First-principles data

HfTiCSi (space group Pmn21) | PET-MAD-S 1.6 (machine-learned potential) (remark: doubtful: it relaxed to a cell whose proportions differ from the given one's by over 8%) | formation energy -0.59 eV/atom
molybdenum vanadium sulfide (MoV2S6) (space group R-3), constrained to the MoSn2S6 lattice | HSE06 hybrid DFT | magnetic moment 0.44 μB/atom
LaAgAu3 intermetallic (space group Imm2) | r2SCAN meta-GGA | calculated band gap 0.00 eV
W3MoAl2C2 (space group P3m1) | WC | calculated band gap 0.00 eV
tantalum niobium molybdenum carbide (TaNb3Mo2C3) (space group P3m1) | PET-MAD-S 1.6 (machine-learned potential) | volume 13.5 Å³/atom
KNaTeBrCl5 (space group P1) | r2SCAN meta-GGA (remark: doubtful) | electron effective mass 1.49 m_e
BeHg3Te3S (space group R3m) | GGA-PBEsol | bulk modulus 47 GPa
wolframite-type nickel molybdate (space group P2/c) | HSEsol (remark: not the ground state) | magnetic moment 0.33 μB/atom
Ga3AlN3P (space group R3m) | GGA-PBEsol | formation energy -0.53 eV/atom
Hg3Se2Te (space group P3m1) | WC | formation energy -0.18 eV/atom
CaCu2Sn2 intermetallic (space group C2/m) | r2SCAN meta-GGA | density 6.361 g/cm³ | mean distance to the nearest neighbour 2.668 Å | lattice constant a 10.92 Å | lattice constant b 4.223 Å | lattice constant c 4.803 Å | β of the conventional cell 107.5 ° [experiment: a = 10.943, b = 4.222, c = 4.834 Å (diffraction, on the paper's own axes)]
PbRuTeO6 (space group P312), pressurized to 10 GPa | GGA-PBEsol | calculated band gap 0.00 eV
Rb3Bi3Te2SSe3 (space group Cm), constrained to the K3Bi3Te2SSe3 lattice | HSE06 hybrid DFT | calculated smallest direct gap 1.709 eV
beryllium mercury zinc telluride (Be2Hg2Zn3Te7) (space group R3m) | GGA-PBEsol | elastic constant C13 31.18 GPa | elastic constant C33 98.85 GPa | elastic constant C44 19.61 GPa | Poisson's ratio (Hill average) 0.305 | longitudinal speed of sound in a polycrystal 3.499 km/s | transverse speed of sound in a polycrystal 1.853 km/s
Ge5Si (space group P3m1), +0.8% axial strain in the [0001] direction | PET-OMat-S (machine-learned potential) | energy relative to the unstrained cell 0.578 meV/atom | uniaxial stress, positive in tension 1.007 GPa
Li3Sr3P2Sb (space group P-62m) | r2SCAN meta-GGA | hole mass (harmonic mean over directions) 0.309 m_e
GdIr2Ga2 intermetallic (space group I4/mmm), +1% axial strain in the [001] direction | GGA-PBEsol | magnetic moment 1.42 μB/atom
ordered CsK0.5Rb0.5Se0.5S0.5 (space group I212121) | HSE06 hybrid DFT | formation energy -1.12 eV/atom
Ti4In3 (space group P6/mmm) | GGA-PBEsol | volume 18.5 Å³/atom
strontium calcium selenide (SrCa5Se6) (space group C2/m) | GGA-PBEsol (remark: doubtful) | electron effective mass 0.37 m_e
W2PtRu intermetallic (space group Amm2) | GGA-PBEsol | volume 14.8 Å³/atom
CaHf2Ir2 intermetallic (space group I4/mmm), constrained to the CaNb2Ir2 lattice | HSE06 hybrid DFT | density of states within about 0.2 eV of the Fermi level 0.537 states/eV per atom
BeCd3Te3Se (space group R3m) | BEEF-vdW | formation energy -0.43 eV/atom
Sc2C (space group I41/amd), on the lattice of Sc2O | r2SCAN meta-GGA | resistivity times mean free path, ρλ (along c) 30.95 10⁻¹⁶ Ω m²